Within strained cells' levels (r²SCAN, without spin-orbit coupling), GeSe4Zn2 (I-42m, No. 121) (temperature: 900, bands: hse06, carriers: electrons, doping: 19) is found to have a conduction-band deformation potential of 2.6 eV.

The (110) surface of AlOs2Ti (Fm-3m, No. 225) was studied in PBEsol, where its work function Φ equals 4.8 eV.

Within AMSET without the carriers' screening of phonons (r²SCAN's bands fitted to HSE06's, with spin-orbit coupling), Nb3Sb2Te5 (I-43m) (temperature: 600, bands: hse06, carriers: holes, doping: 19) is found to have a S (AMSET, p = 10¹⁹ cm⁻³, T = 600 K) of 508 uV/K, a peak thermoelectric power factor (PF) for holes calculated with AMSET at 600 K of 75.0 μW/(cm K²), an AMSET best-axis power factor S²σ at optimal hole doping at 600 K of 75.0 μW/(cm K²), a ratio of the maximum p-type power factor along the best axis to the worst-axis power factor at the same carrier concentration (AMSET, 600 K) of 1.0 and a maximum p-type thermoelectric figure of merit at 600 K (assumed κL) of 2.18.

C6In4Te5 (R3m, No. 160) was studied in r²SCAN+rVV10, where its shear modulus equals 22 GPa and its Young modulus equals 58 GPa.

smirnite (Bi2O5Te) was studied in QSGW, where its calculated electronic band gap equals 4.5 eV. As measured, it has a band gap of 3.21 eV.

Na3Ca4(N3)3F8 (C2/m) was studied in r²SCANh, where its magnetic moment per atom equals 0.0 μ_B/atom.

Within r2SCAN, indium(III) oxide (In2O3) (C2/m, No. 12) (no spin) is found to have a formation enthalpy of -1.8 eV/atom. As measured, In2O3 (Ia-3) has a formation enthalpy of -925.8 kJ/mol (298 K, Kubaschewski thermochemical tables).

Within r2SCAN, the (101) surface of Co2Pt (Immm, No. 71) is found to have a surface energy of 1.8 J/m².

Within HSE06, BeSiO3 (Ibam) is found to have a calculated electronic band gap of 7.5 eV.

Ge3Hf3Mg2 (P6_3/mcm, No. 193) was studied in r2SCAN, where its magnetic moment per atom equals 0.0 μ_B/atom.

Within Meep, on r²SCAN+rVV10 with the gap of HSE06, zincblende zinc sulphide is found to have a WGP extinction ratio at 193 nm of 24.7 dB and a wire-grid transmittance T at λ = 193 nm of 8 %.

The (10-10) surface of OSSc2 (P6_3/mmc, No. 194) was studied in r²SCAN+rVV10, where its work function Φ equals 3.2 eV.

molybdenum diselenide (MoSe2) (P31m, No. 157) was studied in r²SCAN+rVV10, where its ρ equals 6.64 g/cm3, its energy relative to competing phases equals 173 meV/atom and its atomization energy per atom equals 4.38 eV/atom. Experiment gives MoSe2 (P63/mmc) a density of 6.9 g/cm³ and a cohesive energy of 4.55 eV per atom (heats of formation).

Within r²SCAN, harmonic, Li3CaSbO5 (P-1) is found to have a r2SCAN-calculated lowest optical vibrational frequency at Γ (minus sign for imaginary modes) of 47 1/cm, a highest zone-centre mode frequency from r²SCAN, neglecting LO–TO splitting of 655 1/cm, a DFT (r2SCAN) frequency of the lowest-lying period-doubling lattice mode (imaginary taken as negative) of -49 1/cm, a wavenumber of the largest imaginary mode at the r²SCAN level (written as negative, 0 if absent) of -49 1/cm and a maximum phonon frequency (r2SCAN) of 713 1/cm.

Within r2SCAN, B2O23Si8Zn4 (C2, No. 5) is found to have a magnetic moment per atom of 0.0 μ_B/atom.

Within r2SCAN, Ta6Nb4O7 (I4/mmm) is found to have a shear modulus of 104 GPa and a Young modulus of 275 GPa.

Within HSE06, YAl3N4 (Cm) is found to have a calculated minimum direct energy gap of 4.30 eV and a calculated energy gap including spin-orbit interaction of 3.72 eV.

K3NaLuTaO6 (C2) was studied in r²SCANh, where its formation enthalpy equals -2.6 eV/atom.

O9Sn3W2 (P6_3/m, No. 176) (element: O) was studied in HSE06, with a core hole and no reference, where its mean EB(O 1s) from core-hole HSE06 equals 528.02 eV.

Within harmonic phonons in HSE06 (as a correction to r²SCAN's), O6Si2Zr (C2/c, No. 15) is found to have an average vibrational frequency calculated with the HSE06 hybrid functional of 502 1/cm, a harmonic ZPVE at the HSE06 level of 93.3 meV/atom, a HSE06 frequency of the lowest cell-doubling zone-boundary mode (imaginary modes shown as negative) of 55 1/cm and a maximum phonon frequency (HSE06) of 1189 1/cm.

Ga4Ge3SiSe4 (P-3m1) was studied in r²SCAN+D4, where its volume equals 24 Å^3/atom.

Within r2SCAN, Be4LiN8V3 (P-4, No. 81) is found to have a magnetic moment per atom of 0.0 μ_B/atom.

Within r2SCAN, the (10-11) surface of Zr4WGe3 (P-31m) is found to have a work function Φ of 3.4 eV.

MnGe5Te6Se (R3m) was studied in r2SCAN, where its formation enthalpy equals -0.1 eV/atom.

Al2Ga (P4/nmm, No. 129) was studied in r²SCAN+rVV10, where its magnetic moment per atom equals 0.0 μ_B/atom.

Within an optimally tuned hybrid (PBE-based), boron nitride (BN) (P4_2/mnm, No. 136) is found to have a calculated optimally tuned hybrid-functional separation between the lowest direct gap and the fundamental gap of 1.24 eV, a tuned fraction of short-range exact exchange of 29.7 % and a Wannier spread Ω of the orbital used for tuning of 1.17 Å².

TaMoCN (P3m1) (spin-orbit: if heavy) was studied in Ziman's formula (on r²SCAN's electron-phonon coupling, with PBEsol's spin-orbit correction), where its temperature coefficient of the phonon-limited resistivity at 300 K (r2SCAN, with any spin-orbit correction) equals 0.478 % per K.

Ga2N4SnZn (I-4, No. 82) (temperature: 300, grain: 20) was studied in Boltzmann equation in PET-MAD, on a structure that the potential relaxed and DFT didn't, where its mean lattice thermal conductivity κL at 300 K (BTE, machine learning potential) equals 60.54 W/(m K), its phonon thermal conductivity in the direction of highest conductivity at 300 K from Boltzmann transport calculations with an ML potential equals 61.06 W/(m K), its lowest directional lattice thermal conductivity at 300 K from the Boltzmann transport equation with a machine-learning interatomic potential equals 59.52 W/(m K), its MLIP-based Boltzmann-transport lattice thermal conductivity anisotropy (highest/lowest direction) at 300 K equals 1.03, its orientation-averaged phonon thermal conductivity at 300 K excluding phonon-isotope scattering (BTE with MLIP force constants) equals 68.19 W/(m K) and its average phonon linewidth-to-frequency ratio at 300 K from the Boltzmann transport equation with a machine-learned interatomic potential equals 0.35 %.

The (100) surface of spinel magnesium cobaltite (no spin) was studied in r2SCAN (remark: may be polar), where its surface energy equals 2.2 J/m².

Within r²SCAN, harmonic, C2CoU (P4/nmm, No. 129) is found to have a r2SCAN-calculated lowest optical vibrational frequency at Γ (minus sign for imaginary modes) of 107 1/cm, a highest zone-centre mode frequency from r²SCAN, neglecting LO–TO splitting of 980 1/cm, a DFT (r2SCAN) frequency of the lowest-lying period-doubling lattice mode (imaginary taken as negative) of 69 1/cm, a wavenumber of the largest imaginary mode at the r²SCAN level (written as negative, 0 if absent) of 0 1/cm, a maximum phonon frequency (r2SCAN) of 980 1/cm and a phonon DOS centroid (r2SCAN) of 351 1/cm.

CsCu2VTe4 (C2) (temperature: 600, bands: hse06, carriers: holes, doping: 19) was studied in phonons at Γ and the response to a field (r²SCAN+rVV10), where its static dielectric constant used in AMSET equals 10.5 and its effective polar phonon frequency in energy units equals 9 meV.

Within r2SCAN, B4ReTc (Pmm2, No. 25) is found to have a volume of 9 Å^3/atom.